{"compound": "Sr2ZrRuO6", "space_group": "I4/m", "system": "+1.5% biaxial strain in the (001) plane", "method": "MACE-MPA-0 (machine-learned potential)", "energy relative to the unstrained cell [meV/atom]": 4.778, "mean in-plane stress, positive in tension [GPa]": 3.759}
{"compound": "Mg2GeSiO6", "space_group": "Cc", "method": "SevenNet-0 (machine-learned potential)", "remark": "without LO-TO splitting", "highest zone-center phonon [cm-1]": 987}
{"compound": "half-Heusler BiNiY", "method": "PBEsol", "density [g/cm³]": 9.100, "mean distance to the nearest neighbour [Å]": 2.765, "lattice constant a [Å]": 6.385, "mean distance from the Ni site to its 8 nearest neighbours [Å]": 2.765, "experimental value": "a = 6.412 Å (polycrystal)"}
{"compound": "WNb3C2", "space_group": "Cm", "system": "+0.5% axial strain in the [001] direction", "method": "r2SCAN", "volume [Å³/atom]": 13.7}
{"compound": "GdPtGe", "space_group": "Pnma", "method": "PBE+U", "magnetic moment [μB/atom]": 2.39}
{"compound": "β-Si3N4", "method": "PBE+D3(BJ)", "remark": "doubtful: it includes the strain energy of another functional's geometry", "formation energy [eV/atom]": -1.12, "experimental value": "formation enthalpy -828 kJ/mol (powder, 298.15 K, fluorine combustion calorimetry)"}
{"compound": "hexagonal Gd2O3", "space_group": "P-3m1", "system": "-3% uniaxial strain along [1-100]", "method": "r2SCAN", "lowest optical phonon at the zone centre (negative if imaginary) [cm⁻¹]": 103.3}
{"compound": "In3Cu7", "space_group": "C2", "system": "-1% axial strain in the [010] direction", "method": "PBE", "remark": "doubtful", "mean transverse strain [%]": 0.347}
{"compound": "YSc2Ga2N5", "space_group": "R3m", "method": "r2SCAN", "hole mass (harmonic mean over directions) [m_e]": 0.664}
{"compound": "Fe2Mn", "space_group": "Fmmm", "system": "ε_biax = -3% in the (001) plane", "method": "PBEsol", "volume [Å³/atom]": 10.3}
{"compound": "MgPbSb4O12", "space_group": "P-31m", "method": "vdW-DF-C09", "remark": "doubtful", "hole mass (harmonic mean over directions) [m_e]": 2.371}
{"compound": "AuNaCl2", "space_group": "P3m1", "method": "PBEsol0", "computed band gap [eV]": 2.23}
{"compound": "CrTi2Zr2N5", "space_group": "Immm", "system": "uniaxial [100] strain of +4.5%, laterally clamped", "method": "PBEsol", "density of states within about 0.2 eV of the Fermi level [states/eV per atom]": 0.423, "spin polarisation near the Fermi level [%]": 9.65, "largest spin moment on one atom [μB]": 2.605, "energy relative to the unstrained cell [meV/atom]": 28.67, "uniaxial stress, positive in tension [GPa]": 19.27}
{"compound": "GaInCu2O4", "space_group": "P2/m", "system": "uniaxial [100] strain of -3%, laterally clamped", "method": "r2SCAN", "electron effective mass [m_e]": 0.50}
{"compound": "Lu2BeP2S", "space_group": "P-6m2", "method": "r2SCAN", "computed smallest direct gap [eV]": 1.745}
{"compound": "Ni3Co2Fe5", "space_group": "P4/mmm", "method": "MACE-MPA-0 (machine-learned potential)", "formation energy [eV/atom]": 0.00}
{"compound": "GaIn4P5", "space_group": "Imm2", "system": "-2.4% axial strain in the [001] direction", "method": "r2SCAN", "computed smallest direct gap [eV]": 1.155, "experimental value": "unstrained Ga0.2In0.8P (alloy, F-43m): band gap 1.54 eV (single crystal, 300 K, direct, absorption)"}
{"compound": "AgCsF2", "space_group": "P4/mmm", "method": "PBE", "electron effective mass [m_e]": 0.46}
{"compound": "Li2Ca4ZnCd", "space_group": "R-3m", "system": "+3% biaxial strain in the (0001) plane", "method": "PET-MAD-S 1.6 (machine-learned potential)", "energy relative to the unstrained cell [meV/atom]": 8.773, "mean in-plane stress, positive in tension [GPa]": 1.605}
{"compound": "Sn5S7Se3", "space_group": "P3m1", "method": "PBE+D3(BJ)", "density [g/cm³]": 4.983, "mean distance to the nearest neighbour [Å]": 2.624, "lattice constant a [Å]": 3.720, "lattice constant c [Å]": 29.34, "mean distance from the Sn site to its 6 nearest neighbours [Å]": 2.628}
{"compound": "FeScGe", "space_group": "P-62m", "system": "spin polarisation off", "method": "LAK", "computed band gap [eV]": 0.00}
{"compound": "hcp Os", "system": "ε_biax = +1% in the (11-20) plane", "method": "LDA", "remark": "without LO-TO splitting", "highest zone-center phonon [cm-1]": 210}
{"compound": "NbZrCN", "space_group": "P4/mmm", "method": "r2SCAN", "lowest optical phonon at the zone centre (negative if imaginary) [cm⁻¹]": 197.0}
{"compound": "Nb8AsP7", "space_group": "C2", "method": "PET-MAD-S 1.6 (machine-learned potential)", "bulk modulus [GPa]": 168}